Computed values

[DFT-LDA] SrAgLiSi2 in I-4m2, #119, constrained to the SrAgCuSi2 lattice: theoretical band-gap energy = 0.00 eV
[DFT (PBEsol)] cubic BP, +2% axial strain along [110] at fixed cross-section: static dielectric constant ε_0 = 9.5 [experiment: unstrained BP (F-43m): static permittivity = 11]
[SCAN] Ti6SnTe2 in P-62m, #189: net magnetic moment μ = 0.19 μB/atom
[SevenNet-0 (machine-learned potential)] TaNb2Si2C5 in P3m1 (remark: without LO-TO splitting): highest-frequency Γ mode without LO–TO splitting = 812 cm-1
[LMBJ] MgZnHgCl6 in Cm, #8: average electron effective mass = 1.03 m_0
[PET-MAD-S 1.6 (machine-learned potential)] Cd6Te5Se in P31m, #157: V/N = 34.1 Å3/atom
[PBEsol+DMFT] MnFe2Co3 in P4/mmm, #123: max. long-lived d moment (PM state) = 3.237 μ_B, largest instantaneous d-electron local moment = 3.468 μ_B
[HSE06 hybrid DFT] Pb4SSe2Te in R3m, #160: V/N = 29.9 Å3/atom